Q: What does r²SCAN give for cubic LaAlO3 ((001) biaxial strain, ε = -2%)?
A: The calculated energy gap is 3.56 eV.
Measurements on unstrained LaAlO3 (R-3c) find a band gap of 5.6 eV (single crystal, optical measurement).

Task: estimate the GGA-PBE result for In5AlAs6 [Cm].
Answer: calculated energy gap 0.00 eV

Task: estimate the r2SCAN+rVV10 result for Hf2TiSe6 [#164] (in the Hf2ZrSe6 lattice).
Answer: calculated energy gap 0.34 eV

Task: estimate the LDA result for Ge5Sn3 [Pmm2].
Answer: calculated energy gap 0.00 eV

Task: estimate the rev-vdW-DF2 result for LaZn3Si2 [#191] (initial space group P63/mcm).
Answer: calculated energy gap 0.00 eV

Task: estimate the HSEsol result for Ni2SiO4 [#227] (magnetic ordering: ferromagnetic).
Answer: calculated energy gap 4.33 eV

Q: What does GW (G0W0 from PBEsol) give for AlN ((0001) biaxial strain, ε = +1.5%)?
A: The calculated energy gap is 5.47 eV.
Experiment gives unstrained AlN (wurtzite, P63mc) a band gap of 6.2 eV (300 K, direct).

Task: estimate the HSE06@PBE result for Sn2HfGeN4 [Cm] (+1.5% uniaxial strain along [100]).
Answer: calculated energy gap 1.94 eV

Task: estimate the rev-vdW-DF2 result for ZrSi2O6 [#5].
Answer: calculated energy gap 5.06 eV

Q: What does HSE03 give for MnSe [#119]?
A: The calculated energy gap is 3.00 eV.
In the lab, MnSe (NaCl type, Fm-3m) shows a band gap of 2.5 eV.

Task: estimate the r2SCAN+D3(BJ) result for a freestanding sheet of ZnCl2.
Answer: calculated energy gap 5.35 eV

Q: What does LAK give for GeZrO4 [#115]?
A: The calculated energy gap is 1.68 eV.

Q: What does HSE06@PBE give for chalcopyrite MgSiN2 [#122] ((001) biaxial strain, ε = -3.6%)?
A: The calculated energy gap is 4.77 eV.
Experiment gives unstrained MgSiN2 (wurtzite-type superstructure, orthorhombic, Pna21) a band gap of 5.6 eV (powder, X-ray absorption and emission spectroscopy).

Task: estimate the GW (G0W0 from PBEsol) result for Ti3Pt2NiGe3 [#119].
Answer: calculated energy gap 0.88 eV

Task: estimate the HSE06@PBE result for GaAlAs2 [#8] (uniaxial [100] strain of +1.5%, laterally clamped).
Answer: calculated energy gap 1.68 eV

Task: estimate the HSE06 result for ScVBr6 [#162].
Answer: calculated energy gap 0.00 eV

Task: estimate the GLLB-SC result for cubic perovskite PbSnO3 (in the CaSnO3 lattice).
Answer: calculated energy gap 3.66 eV
When unstrained PbSnO3 (Fd-3m) is measured, the band gap is 2.8 eV (powder, UV-vis diffuse reflectance).

Task: estimate the GGA-PBEsol result for Pt6AgZn [#123] (-0.5% uniaxial deformation along [100]).
Answer: calculated energy gap 0.00 eV

Task: estimate the HSE06@PBE result for Mg4ZrSnO8 [#10].
Answer: calculated energy gap 5.32 eV

Task: estimate the HSE06 result for a freestanding sheet of CdZnCl4.
Answer: calculated energy gap 5.49 eV

Q: What does GGA-PBE give for TaN [#225] (in the VN lattice)?
A: The calculated energy gap is 0.00 eV.
In the lab, unstrained TaN (ε, hexagonal B35) shows a band gap of 0 eV (a metal, no gap).

Task: estimate the PBEsol+D3 result for perovskite LaInO3 ((001) biaxial strain, ε = +2%).
Answer: calculated energy gap 2.44 eV

Q: What does GGA-PBEsol give for In2GaAlN4 [#82] (+1.5% shear, axes [100] and [001])?
A: The calculated energy gap is 0.92 eV.

Task: estimate the r2SCAN+SOC result for hexagonal Pt2Si ((0001) biaxial strain, ε = -4.5%).
Answer: calculated energy gap 0.00 eV

Q: What does LAK give for Mn3FeGe4 [#146]?
A: The calculated energy gap is 0.00 eV.

Task: estimate the HSE06 result for Sr2ScNbO6 [I4/m].
Answer: calculated energy gap 4.48 eV

Task: estimate the LDA (VWN) result for Al3GaSb4 [#215].
Answer: calculated energy gap 0.37 eV

Q: What does r²SCAN give for ilmenite-type LiAsO3 [#148]?
A: The calculated energy gap is 4.45 eV.

Task: estimate the GGA-PBE result for Sn2Mo2S7Se [#6].
Answer: calculated energy gap 0.00 eV

Q: What does LDA give for MgGe2TiO5 [#156] (in the MgGe2HfO5 lattice) (remark: doubtful: the smearing may have much effect on the result)?
A: The calculated energy gap is 0.32 eV.

Task: estimate the WC result for Sn2WSiO8 [#160] (2 GPa).
Answer: calculated energy gap 1.56 eV

Q: What does PBE0 give for Zr2TiS3Se3 [#156] (remark: doubtful: the step to a band edge, which was taken from another method's bands, may not hold here)?
A: The calculated energy gap is 1.33 eV.